DFT results

Compound & Symmetry & System & Method & Remark & Result & measured \\
\hline
In2GaAlAs3P & Cm & (010)-oriented surface, 10.3 Å thin film & PBE0@PBE & - & valence band maximum below the vacuum level 5.8 eV & - \\
zirconium(III) chloride (ZrCl3) & P6_3/mcm & W-for-Zr substitution (WZr), 1 out of 6 & PET-OMat-S (machine-learned potential) & doubtful: it includes the strain energy of another functional's geometry & energy of substitution 4.3 eV & - \\
GaAlO3 & R32 & neutral Ga-site vacancy (VGa), 40 atoms per supercell, pure elements as reference & PBE+D3 & doubtful: it includes the strain energy of another functional's geometry & formation energy 8.7 eV & - \\
Na6AsPS8 & P-4 & - & DFT-r2SCAN & - & a 6.955 Å; c 7.114 Å & - \\
spinel cadmium selenochromite & Fd-3m & neutral Cd on the Cr site (CdCr), simulation box of 28 atoms & DFT-PBEsol & - & mean outward relaxation of the nearest neighbours around the defect 0.203 Å; maximum host-atom displacement 0.264 Å & - \\
magnesium silicon nitride (MgSiN2) & P3m1 & (11-20)-oriented surface, 7.7 Å thin film & DFT-PBEsol & - & surface formation energy 1.0 J m-2 & - \\
TiNbO4 & I-4m2 & (100) surface, 3.9 Å film & WC & doubtful: it includes the strain energy of another functional's geometry & surface formation energy 0.6 J m-2 & - \\
Na4Ag2SbAs & Amm2 & - & DFT-PBE & - & vL (polycrystal) 3.320 km/s; transverse elastic wave velocity in the polycrystal 1.872 km/s; Debye temperature derived from elastic moduli 211.5 K & - \\
Ga2TeSe & P3m1 & - & PBE+D3(BJ) & - & V/N 27 Å³/atom & - \\
LiC & Immm & N-for-C substitution (NC), 1 out of 16 & DFT-PBEsol & doubtful: the moment doesn't fit the electron count, so bands are partly filled on this k-mesh & cell spin magnetic moment 0.776 μ_B; maximum local spin moment 0.078 μ_B & - \\
Pb5SeTe4 & C2/m & (100)-oriented surface, 19.8 Å thin film & vdW-DF-cx & - & valence band maximum below the vacuum level 4.8 eV & - \\
SnSiO4 & P-421m & (100) surface, 4.5 Å film & PBE+D3 & - & theoretical electronic band gap 2.6 eV & - \\
body-centered cubic vanadium metal & - & - & DFT-PBEsol & - & V/N 13 Å³/atom & volume 13.85 Å³/atom (300 K, diffraction) \\
manganese monophosphide (MnP) & - & (100) film, approx. thickness 10 Å, As instead of the outermost P & DFT-PBEsol & - & net magnetization 0.9 μ_B/atom & - \\
In2ScGaAl4N8 & Cm & - & DFT (LDA) & - & formation energy per atom -1.2 eV/atom & - \\
GaAl2N3 & P6_3mc & neutral Al-site vacancy (VAl) (site 2 of 2), simulation box of 48 atoms & DFT-HSE06 & doubtful & theoretical largest energy gap near the Fermi level 1.130 eV & GaAl2N3 (alloy, P63mc): band gap 4.87 eV (film, optical transmittance and reflectance) \\
lanthanum orthotantalate (LaTaO4) & I-4m2 & (100)-oriented surface, 8.0 Å thin film & DFT-r2SCAN & - & valence band maximum below the vacuum level 6.1 eV & - \\
SnGeSeTe & R3m & - & DFT-PBEsol & without LO-TO splitting & highest-frequency Γ mode without LO–TO splitting 164 cm-1 & - \\
wurtzite zinc monoselenide & P6_3mc & (10-10)-oriented surface, 3.4 Å thin film & PET-MAD-S 1.6 (machine-learned potential) & - & surface formation energy 0.3 J m-2 & ZnSe (F-43m): surface energy 0.6 J/m² ((110) face, fracture energy, fracture experiments) \\
InBiPBr & - & S-for-Br substitution (SBr) in a sheet, 25% S-doped, at an in-plane biaxial strain of +2% & revTPSS & - & theoretical largest energy gap near the Fermi level 0.517 eV; theoretical occupied-unoccupied gap 0.000 eV & - \\
SnGe5Si2 & R3m & - & DFT-PBE & - & a 4.102 Å; c 40.18 Å & - \\
SnSi4C5 & I-4m2 & As-for-C substitution (AsC) (site 3 of 3), 1 out of 25 & DFT-PBEsol & - & theoretical largest energy gap near the Fermi level 0.885 eV; theoretical occupied-unoccupied gap 0.000 eV & - \\
D023 zirconium trialuminide & I4/mmm & Hg-for-Al substitution (HgAl) (site 3 of 3), dopant: Hg, 16.7% & LAK & - & electronic DOS in a window of about ±0.4 eV centered on the Fermi energy 0.294 states/eV per atom & - \\
GeSiN2O & Cm & neutral Si vacancy, 30-atom cell & DFT-PBEsol & - & cell spin magnetic moment 4 μ_B & - \\
In2GaAs2Sb & P3m1 & - & DFT-PBEsol & - & V/N 28 Å³/atom & - \\
rock-salt ZnO & Fm-3m & - & HSE06@PBE & - & theoretical electronic band gap 2.7 eV & ZnO (hexagonal): band gap 3.3 eV (4 K, direct) \\
TiSn3S8 & R-3m & - & DFT-PBE & - & theoretical largest energy gap near the Fermi level 0.552 eV; theoretical occupied-unoccupied gap 0.552 eV & - \\
Pt2GeSi & - & (100) film, approximately 7 Å in thickness, {110}-oriented with respect to the parent tetragonal axes & PBEsol+SOC & - & electronic DOS in a window of about ±0.2 eV centered on the Fermi energy 0.274 states/eV per atom & - \\
Al4As3Sb & Cm & - & HSE06@PBE & - & theoretical electronic band gap 1.6 eV & - \\
thallium arsenic selenide (Tl3AsSe3) & R3m & - & DFT-PBEsol & - & a 9.734 Å; c 7.071 Å; crystallographic density Dx 7.942 g/cm3; average distance from each atom to its closest neighbor 2.712 Å; minimum distance between any two atoms 2.416 Å & a = 9.87, c = 7.094 Å (single crystal, single-crystal X-ray diffraction), density 7.83 g/cm³ \\
CuAl7 & Cmmm & (010)-oriented surface, 17.3 Å thin film & DFT-PBE & doubtful: the k-mesh, or the interpolation on it, may be too coarse & electronic DOS in a window of about ±0.2 eV centered on the Fermi energy 0.407 states/eV per atom & - \\
MgIn3 & Pm-3m & (111)-oriented surface, 10.7 Å thin film & DFT-PBE & - & electron work function 3.8 eV & - \\